Simulation summary

When tetragonal Mn5FeIr4 in I41md is calculated with DFT (r2SCAN), the V/N is 13.5 Å3/atom.
In the lab, BaEr2CoO5 (Immm) shows a volume of 13.67 Å³/atom (diffraction). When orthorhombic BaEr2CoO5 in Immm is calculated with DFT-PBE, the V/N is 13.6 Å3/atom.
When tetragonal VCrNi4Be2 in P4/mmm is calculated with DFT (r2SCAN), the V/N is 10.1 Å3/atom.
We ran hybrid DFT (HSE06) on K3Cu3Sb2 in R-3m and found that its V/N is 29.2 Å3/atom.
When monoclinic FeRuF6 in P21/c is calculated with r2SCAN+rVV10, the V/N is 11.9 Å3/atom.
When Mn4OSe3 in P-4m2 is calculated with r2SCAN+rVV10, the V/N is 20.4 Å3/atom.
When tetragonal Cu2BeSiTe4 in I-42m is calculated with r2SCAN+rVV10, the V/N is 24.8 Å3/atom.
When cubic MnPdTe in F-43m is calculated with DFT (r2SCAN), the V/N is 21.0 Å3/atom.
Experiment gives SrAl2O(BO3)2 (R32) a volume of 13.84 Å³/atom (diffraction). We ran hybrid DFT (HSE06) on rhombohedral SrAl2O(BO3)2 in R32 and found that its V/N is 14.0 Å3/atom.
We ran HSE06+D3 on defect chalcopyrite mercury gallium telluride in I-4 and found that its V/N is 30.4 Å3/atom.
We ran DFT-PBE on hexagonal Os2B3 in P63/mmc and found that its V/N is 9.7 Å3/atom.
We ran r2SCANh on spinel ZnGa2O4 in Fd-3m and found that its V/N is 10.2 Å3/atom.